{"formula": "SrSnO2", "sg": "Cmc21", "xc": "r2SCAN+rVV10", "computed band gap [eV]": 1.2}
{"formula": "ordered Sr₀.₅Ca₀.₅CuO₂", "sg": "P4/mmm, No. 123", "xc": "MACE-MPA-0 (machine-learned potential)", "bulk modulus [GPa]": 113}
{"formula": "Rb₂Co₄O₇", "sg": "C2/m, No. 12", "xc": "PBE+U", "volume [Å³ per atom]": 12}
{"formula": "Li₄Fe₃NiO₈", "sg": "R3̄m, No. 166", "xc": "WC", "largest spin moment on one atom [μB]": 1.277}
{"formula": "Sn₃SSe₂", "sg": "P3̄m1, No. 164", "xc": "MACE-MPA-0 (machine-learned potential)", "remark": "without LO-TO splitting", "highest zone-center phonon [cm⁻¹]": 201}
{"formula": "cubic KCdF3", "sg": "Pm-3m", "measured": "KCdF3 (Pnma): volume = 16.13 Å³/atom (diffraction)", "xc": "GGA-PBE", "volume [Å³ per atom]": 18}
{"formula": "Mg₂SnPI₃", "sg": "P4/mmm, No. 123", "xc": "DFT-LDA", "volume [Å³ per atom]": 28}
{"formula": "AlBAs₂", "sg": "P6̄m2, No. 187", "xc": "PBE+D3(BJ)", "formation energy [eV per atom]": 0.7}
{"formula": "RuCoSi₄", "sg": "R3̄m, No. 166", "xc": "GGA-PBEsol", "lattice constant a [Å]": 3.739, "lattice constant c [Å]": 20.24, "density [g/cm³]": 5.537, "mean distance to the nearest neighbour [Å]": 2.303}
{"formula": "WTi₃O₈", "sg": "C2/m, No. 12", "case": "(001) biaxial strain, ε = -1%", "xc": "GGA-PBEsol", "density of states within about 0.4 eV of the Fermi level [states/eV per atom]": 0.499}
{"formula": "Na2Zn2O3", "sg": "P21/c", "xc": "GGA-PBEsol", "computed smallest direct gap [eV]": 1.071}
{"formula": "ordered SnCdSe₀.₅Te₁.₅", "sg": "Pmm2, No. 25", "xc": "rev-vdW-DF2", "formation energy [eV per atom]": -0.3}